Computed values

Calculations on ZrTiSn2Te8 (space group No. 10) with LDA yield a volume of 29.5 Å³ per atom.
With revPBE+D3(BJ), we obtain for TlPI4 (space group No. 65) a volume of 39.4 Å³ per atom.
Experiment gives WS2 (P63/mmc) a volume of 17.68 Å³/atom (diffraction). Calculations on WS2 (space group No. 194) with LDA yield a volume of 17.1 Å³ per atom.
With r2SCAN, we obtain for SnGe2S3 (space group No. 8) a volume of 23.0 Å³ per atom.
With PBEsol, we obtain for Na2Sb4O11 (space group No. 167) a volume of 12.0 Å³ per atom.
Calculations on NbNBr (space group Pmn21) (+0.5% uniaxial strain along [100]) with r²SCAN+D3(BJ) yield a volume of 21.4 Å³ per atom.
With SevenNet-l3i5 (machine-learned potential), we obtain for Hf7NbC4 (space group No. 160) a volume of 16.5 Å³ per atom.
Calculations on ordered Zr0.5Ti0.5O2 (space group No. 12) with rigid-ion Morse (force field) yield a volume of 12.8 Å³ per atom.
Calculations on NaGaTe2 (space group No. 140) (at 1 GPa) with PBE+D3(BJ) yield a volume of 26.4 Å³ per atom.
As measured, unstrained SiC (R3m) has a volume of 10.33 Å³/atom (diffraction). With PBE, we obtain for 4H-SiC (space group P63mc) (+1.5% biaxial strain in the (0001) plane) a volume of 10.8 Å³ per atom.
Calculations on Ca4SnPbO8 (space group No. 10) (-2% biaxial strain in the (100) plane) with PBE yield a volume of 13.5 Å³ per atom.
Calculations on ordered GaSe0.75S0.25 (space group No. 156) (+1% biaxial strain in the (0001) plane) with PBE+D3 yield a volume of 24.6 Å³ per atom.